Calculated properties

r2SCAN gives M-YTaO4 in C2/c (remark: doubtful: it includes the strain energy of another functional's geometry) an energy per atom referenced to the P2/c structure of 4.88 meV per atom.
PBEsol gives hcp Rh in P63/mmc (+2.4% uniaxial strain along [11-20], other dimensions held) a computed band gap Eg of 0.00 eV. As measured, unstrained Rh (Fm-3m) has a band gap of 0 eV (a metal, no gap).
rSCAN gives Sc2AlGaO6 in Cm (-1.2% biaxial strain in the (010) plane) a computed lowest direct bandgap of 3.409 eV.
MACE-MPA-0 (machine-learned potential) gives HfZr3O8 in C222 (+0.75% biaxial strain in the (001) plane) an average volume per atom of 14.9 Å^3/atom.
rVV10 predicts that WSnSe4 in P3m1 has a ΔHf of -0.15 eV per atom.
PBEsol gives TaSiC2 in P3m1 (-2.4% biaxial strain in the (0001) plane) a computed band gap Eg of 0.00 eV.
optB88-vdW gives Ta2MoC3 in C2/m (+1.5% uniaxial strain along [001]) a DOS near EF (about ±0.4 eV) of 0.408 states/eV per atom.
r2SCAN predicts that Pd3Cu3Sn2 in R-3m (at 4 GPa) has a cell parameter a of 4.337 angstrom, a c-axis length of 21.65 angstrom, a crystal density of 10.56 g cm⁻³ and a mean NN distance of 2.628 angstrom.
TPSS predicts that proustite (Ag3AsS3) (-2.4% biaxial strain in the (0001) plane) (remark: doubtful) has an electron effective mass m* of 0.47 m₀.
GFN1-xTB (tight binding) predicts that Zr3PtS8 in R-3m (-1% biaxial strain in the (11-20) plane) (remark: doubtful) has an electron effective mass m* of 0.80 m₀.
PBEsol gives HfVO4 in Cmmm (at 8 GPa) a largest Hf–ligand distance in the first coordination shell of 2.052 angstrom and a (V − V0)/V0 of -3.161 %.
PBE gives InAlAsSb in R3m a DOS near EF (about ±0.2 eV) of 0.047 states/eV per atom.
PBEsol gives HfZr2Ti3N6 in C2/m (-1.5% biaxial strain in the (001) plane) an average volume per atom of 10.4 Å^3/atom.
PBEsol gives HfZrSi2O8 in I-4m2 (-1.5% biaxial strain in the (110) plane) an electron effective mass m* of 1.70 m₀.
r2SCAN predicts that VTiCN in R3m (+1.2% uniaxial strain along [0001]) has an average volume per atom of 9.4 Å^3/atom.
PBE+U predicts that Eu4La3Pt4Ni12 in I-42m has a cell parameter a of 7.526 angstrom and a c-axis length of 14.50 angstrom.
PBEsol gives PbSe in Fm-3m (at 4 GPa) a computed band gap Eg of 0.00 eV. Experimentally, PbSe (NaCl type, Fm-3m) at ambient pressure has a band gap of 0.26 eV (at L).
LDA gives Ba2HfRuO6 in P4/mmm (-1.6% biaxial strain in the (001) plane) (remark: not the ground state) a magnetic moment per atom of 0.00 μB per atom.
PBE predicts that Hf3ZrN2 in Amm2 (+1.5% biaxial strain in the (100) plane) has a DOS near EF (about ±0.2 eV) of 0.441 states/eV per atom, a strain-induced change in total energy of 8.466 meV per atom and a half-trace of the in-plane stress tensor (compression negative) of 5.667 GPa.
PBE gives SnSi3CGe3 in Cm (remark: doubtful: the gap is so narrow that the bands may be inverted) an electron effective mass m* of 0.23 m₀.
WC gives PbGe in F-43m a DOS near EF (about ±0.2 eV) of 0.176 states/eV per atom and a ⟨vF⟩ of 8.396 10⁵ m/s.
PBEsol gives LiZn in R-3m a ΔHf of -0.09 eV per atom.
PBEsol predicts that a two-dimensional (2D) nanosheet of CsF (on the lattice of TlF) (remark: doubtful) has a hole effective mass (harmonic mean over directions) of 3.348 m₀.
PBE+D3 gives 3C-GaP an average volume per atom of 20.9 Å^3/atom. Measurements on it find a volume of 20.24 Å³/atom (diffraction).